DFT results

| formula | space group | case | functional | calculated VBM–CBM gap [eV] | experiment |
|---|---|---|---|---|---|
| Ta5Mo3 | P4/mmm, tetragonal | - | HSE06 | 0.0 | - |
| Cd2Hg4Zn6Te5Se7 | C2 | - | r²SCAN | 0.6 | - |
| (110)-oriented Nb2Ru3In surface | P4/mmm, tetragonal | slab thickness = 6.7 Å | HSE06 | 0.0 | - |
| (010)-oriented Mg4La2PtAg surface | Amm2, orthorhombic | slab thickness = 8.8 Å | PBEsol | 0.0 | - |
| (101)-oriented Mg2Sc2Ir4B surface | I4/mmm, tetragonal | slab thickness = 4.7 Å | HSE06 | 0.0 | - |
| (111)-oriented MoZn3 surface | Pm-3m, cubic | slab thickness = 6.6 Å | rev-vdW-DF2 | 0.0 | - |
| HfTiSi | P-62m | (10-10) surface, 18.0 Å film | rev-vdW-DF2 | 0.0 | - |
| (110)-oriented Ir2CoZn surface | P4mm, tetragonal | slab thickness = 7.6 Å | BEEF-vdW | 0.0 | - |
| HfZr2Ga2 | P4/mbm, tetragonal | - | WC | 0.0 | - |
| (10-10)-oriented ZrCoC surface | P-62m, hexagonal | slab thickness = 15.4 Å | HSE12s | 0.0 | - |
| RbNa2H3 | Immm | (100) surface, 7.6 Å film | N12-SX | 3.3 | - |
| lithium monophosphide | P2_1/c, monoclinic | - | HSE06 | 1.5 | - |
| CdHgAsBr | Pmma | sheet, 1 layer | HSE06+D3 | 2.3 | - |
| CaMg2Rh | Pnma | - | HISS | 0.0 | - |
| SbSeO | C2, monoclinic | sheet, 2-layer-thick film | r2SCAN+D3(BJ) | 1.8 | - |
| (010)-oriented Sr6SeTe5 surface | C2/m, monoclinic | slab thickness = 13.9 Å | HSE06 | 2.3 | - |
| (001)-oriented GdFeO3-type bismuth manganite surface | - | slab thickness = 10.8 Å | HSE06 | 1.6 | bulk BiMnO3 (monoclinic distorted perovskite, C2/c): band gap 0.9 eV (powder, soft X-ray emission and absorption) |
| (100)-oriented SrMg2Bi2 surface | C2/m, monoclinic | slab thickness = 9.8 Å | HISS | 0.0 | - |
| ScTiAg4 | P4/mmm, tetragonal | - | HSE06 | 0.0 | - |
| HfLi3AuHg | P3m1 | - | HISS | 0.0 | - |
| GeScGaTe4 | I-4 | - | B3PW91 | 1.1 | - |
| WReS2Te2 | Cm, monoclinic | - | HSE12s | 0.0 | - |
| (100)-oriented SrTiNiAs2 surface | I-4m2, tetragonal | slab thickness = 3.9 Å | HSE06 | 1.3 | - |
| (100)-oriented dibarium trisilicate surface | P2_1/c, monoclinic | slab thickness = 12.4 Å | PBEsol+D3(BJ) | 4.0 | - |